DFT results

crystal  space group  system  theory  remark  result  experiment
tetragonal Na₂MnCoAs₂  P4̄m2  Ga dopant on an As site, 1 out of 8  PBEsol  -  D(E) averaged from about 0.4 eV below to about 0.4 eV above EF 0.537 states/eV per atom; degree of spin polarisation around EF -7.14 %  -
WPt  Pmma  (001) surface, 5.0 Å film  rev-vdW-DF2  -  D(E) averaged from about 0.2 eV below to about 0.2 eV above EF 0.781 states/eV per atom  -
Ga2AlAsSb2  Imm2  -  LAK  -  calculated minimum direct energy gap 0.880 eV  -
trigonal SnPtS₂Se₂  P3m1  Nb dopant on a Sn site, 1 out of 4  LDA  doubtful: the moment doesn't fit the electron count, so bands are partly filled on this k-mesh  M_tot per cell 0.539 μB; largest atomic spin magnetic moment 0.166 μB  -
C  -  substitutional P in a sheet, 1 out of 32  LDA  doubtful  E_vac − E_VBM 4.6 eV  -
HfWN2  P3  neutral Hf vacancy (6-fold site), 36-atom cell  PBE  -  D(E) averaged from about 0.4 eV below to about 0.4 eV above EF 0.231 states/eV per atom  -
tetragonal TiWRh₂  P4/mmm  (110) facet, thickness t = 7.9 Å  PBE  -  D(E) averaged from about 0.2 eV below to about 0.2 eV above EF 1.041 states/eV per atom  -
monoclinic GaAlAs₂  Cm  (010) facet, thickness t = 8.0 Å  MS2  doubtful: it includes the strain energy of another functional's geometry  E_surf 0.8 J/m^2  -
ScAsSe2Te  R3m  -  HSE06  -  calculated band gap 0.6 eV  -
rhombohedral InGaAl₂O₆  R3  -  SevenNet-0 (machine-learned potential)  -  shear modulus (VRH average) 90.09 GPa; modulus of elasticity (Hill average) 233.3 GPa; largest normal-mode wavenumber at the simulation cell's Brillouin-zone center 668.3 cm^-1; E_mix (ref. GaAlO₃ and InAlO₃, both R3c) 12.73 meV per atom; Voigt-Reuss-Hill Poisson ratio ν_VRH 0.295; polycrystalline longitudinal sound velocity 7.456 km/s  -
In2BSb3  Imm2  -  PET-MAD-S 1.6 (machine-learned potential)  -  volume per atom 28 Å³ per atom  -
orthorhombic PtNiGeSi  Pmc2₁  (010) facet, thickness t = 11.8 Å  PBEsol  -  D(E) averaged from about 0.2 eV below to about 0.2 eV above EF 0.489 states/eV per atom  -
monoclinic CdZn₃O₄  Cm  (010) facet, thickness t = 8.3 Å  SevenNet-0 (machine-learned potential)  -  E_surf 0.7 J/m^2  -
InGa2P2As  Imm2  (010) surface, 4.0 Å film  PBEsol+D3(BJ)  -  conduction band minimum below the vacuum level 3.8 eV  -
orthorhombic W₃MoS₈  Pmm2  Se dopant on a S site (site 1 of 4), 1 out of 16  PBE+D3(BJ)  -  calculated largest gap near EF 0.803 eV; calculated HOMO-LUMO energy gap ΔEHL 0.803 eV  Mo0.25W0.75S2 (alloy, P63/mmc): band gap 2.27 eV (1 layer, 300 K, scanning tunnelling spectroscopy)
Si3HfO8  Pmmm  -  MACE-MPA-0 (machine-learned potential)  -  formation enthalpy -2.8 eV/atom  -
rhombohedral HfZr₃CN₃  R3m  -  PBE  -  D(E) averaged from about 0.4 eV below to about 0.4 eV above EF 0.286 states/eV per atom  -
rhombohedral ZrTiC₂  R3̄m  Na dopant on a Zr site, 1 out of 7  PBE  -  D(E) averaged from about 0.4 eV below to about 0.4 eV above EF 0.288 states/eV per atom  -
orthorhombic Sc₅InN₆  Cmmm  (010) facet, thickness t = 13.7 Å  PBE  -  E_vac − E_VBM 3.9 eV  -
rhombohedral ZrNb₃C₄  R3̄m  neutral interstitial C, supercell of 32 atoms  revTPSS  -  D(E) averaged from about 0.4 eV below to about 0.4 eV above EF 0.317 states/eV per atom  -
HfPt2SeS4Te  Cm  -  r2SCAN+D3(BJ)  -  calculated band gap 0.0 eV  -
Ruddlesden-Popper Ba2PbO4  I4/mmm  -  optB88-vdW  -  calculated minimum direct energy gap 1.658 eV  -
cubic Ge₃N₄  I4̄3d  O dopant on a N site, 1 out of 16  MACE-MPA-0+D3(BJ) (machine-learned potential)  -  substitution energy E_sub -1.8 eV  -
monoclinic YSc₃HfZrO₁₀  Cm  -  PBE  -  volume per atom 14 Å³ per atom  -
cubic InN  -  -  PET-OMAD-S (machine-learned potential)  -  polycrystalline longitudinal sound velocity 5.382 km/s; polycrystalline shear wave velocity 2.739 km/s; Debye temperature ΘD from the average sound velocity 366.2 K  InN (P63mc): Debye temperature 660 K (298 K)
tetragonal MgPb  P4/mmm  (110) facet, thickness t = 7.8 Å  PBE  -  workfunction 3.9 eV  -
monoclinic In₃AlN₄  Pm  Ge dopant on an Al site, 1 out of 4  r2SCAN+D3(BJ)  -  calculated largest gap near EF 0.539 eV; calculated HOMO-LUMO energy gap ΔEHL 0.000 eV  -
monoclinic GeSiN₂O  P2₁  -  PBE  doubtful: it includes the strain energy of another functional's geometry  formation enthalpy -1.0 eV/atom  -
trigonal Mg₄Sn₃SiN₈  P3m1  -  HSE06+D3(BJ)-ATM  doubtful: it includes the strain energy of another functional's geometry  E_mix (ref. MgSiN₂ and MgSnN₂, both P3m1) -7.030 meV per atom  -
trigonal In₃Ga₂AlAs₆  P3m1  Te dopant on an As site (site 6 of 6), 1 out of 18  LDA  doubtful: it includes the strain energy of another functional's geometry  substitution energy E_sub 0.6 eV  -
tetragonal Ti₄CN  I4̄m2  (100) facet, thickness t = 4.2 Å  vdW-DF-cx  -  D(E) averaged from about 0.2 eV below to about 0.2 eV above EF 0.785 states/eV per atom  -
monoclinic RuCo₄  C2/m  (001) facet, thickness t = 5.3 Å  r2SCAN  -  net magnetic moment μ 1.7 μB per atom  -